Calculated properties

[DFT-LDA] HfTi₃N₄Cl₄ in Cmm2, 2D sheet, thickness 1 layer: calculated band gap = 0.7 eV
[DFT (PBEsol)] Na4SiO4 in P-1: calculated band gap = 3.3 eV
[r2SCAN meta-GGA] Ru2CoPtAl4 in P4/mmm, (110) surface, 8.4 Å film: calculated band gap = 0.0 eV
[DFT (PBE)] AgCuAl in Imm2, (010) surface, 6.3 Å film: calculated band gap = 0.0 eV
[r2SCAN meta-GGA] SnSi2CGe2 in I-4m2: calculated band gap = 0.0 eV
[PBE0] YSc₂N₃ in C2/m, (010)-oriented surface, 14.8 Å slab: calculated band gap = 1.8 eV
[DFT-LDA] ZnSeO₃ (zinc selenite) in Pnma: calculated band gap = 3.3 eV
[DFT (PBEsol)] CdSiNSb in P3m1: calculated band gap = 0.0 eV
[r2SCAN meta-GGA] YNbO₄ (yttrium niobate) in P2₁: calculated band gap = 3.3 eV; vs observed: YNbO4 (C2/c): band gap = 4.4 eV (transmittance)
[GW (G0W0@PBE)] rocksalt lithium chloride in Fm3̄m: calculated band gap = 8.8 eV; vs observed: band gap = 9.5 eV (approximate, exciton absorption not clearly separated, optical absorption)
[DFT (PBE)] Sn3Si2C4Ge in P1: calculated band gap = 0.6 eV
[DFT (PBE)] WMo₃SSe₇ in Cm, 2D sheet, 2L: calculated band gap = 1.2 eV
[DFT (PBEsol)] Mg4S3Te in P3m1, (11-20) surface, 10.4 Å film: calculated band gap = 2.3 eV
[HSE06 hybrid DFT] 3R-WS2 in R3m: calculated band gap = 1.5 eV; vs observed: optical gap = 2.07 eV (3R)
[WC] magnesium aluminum oxide spinel in Fd3̄m: calculated band gap = 5.2 eV
[DFT (PBE)] MnFeSe₂ in P3̄m1, (112̄0)-oriented surface, 5.7 Å slab: calculated band gap = 0.0 eV
[PBE+D3(BJ)] Ag₂CuSb in Pmn2₁: calculated band gap = 0.0 eV
[DFT (PBEsol)] HfPtSi₂ in Pmc2₁, (010)-oriented surface, 13.6 Å slab: calculated band gap = 0.0 eV
[optB88-vdW] Sr2Pb3 in P4/mbm, (100) surface, 12.6 Å film: calculated band gap = 0.0 eV
[HSE06@PBE] wurtzite InP in P63mc, (10-10) surface, 14.6 Å film: calculated band gap = 1.4 eV; vs observed: InP (P63mc): band gap = 1.42 eV (nanostructure, 300 K, photoluminescence)
[MS2] zincblende mercuric telluride: calculated band gap = 0.0 eV; vs observed: band gap = 0.0 eV (zincblende, 298 K, zero-gap, direct)
[rev-vdW-DF2] Sn₂Ge₄Se₃Te₃ in Cm, (010)-oriented surface, 12.5 Å slab: calculated band gap = 0.4 eV
[HSE06 hybrid DFT] MgZn₄O₅ in Cm: calculated band gap = 2.8 eV; vs observed: Mg0.2Zn0.8O (wurtzite, P63mc): band gap = 3.58 eV (film, 300 K, UV-Vis transmittance and reflectance)
[HSE06@PBE] Be₂CdZnTe₃Se in Cm, (010)-oriented surface, 6.2 Å slab: calculated band gap = 2.3 eV
[DFT (PBE)] CuPt-ordered In₂PAs in R3m, (112̄0)-oriented surface, 6.3 Å slab: calculated band gap = 0.6 eV
[DFT (PBE)] Si₃GeP₄Br₄ in C2: calculated band gap = 0.7 eV
[DFT (PBE)] GeSi₃C₃Sn in P3m1, (112̄0)-oriented surface, 8.5 Å slab: calculated band gap = 0.0 eV
[r2SCAN meta-GGA] Li₂HfO₃ (lithium hafnate) in C2/m: calculated band gap = 4.7 eV
[rSCAN] MgCd2In2SiO8 in Cm: calculated band gap = 1.5 eV
[HSE06@PBE] Zn₃SeTe₂ in P3m1, (112̄0)-oriented surface, 8.4 Å slab: calculated band gap = 2.6 eV
[DFT-LDA] Sr₂HfZrO₆ in I4/m, (100)-oriented surface, 11.5 Å slab: calculated band gap = 3.8 eV
[PBE0@PBE] HfZrCl₈ in P2: calculated band gap = 6.0 eV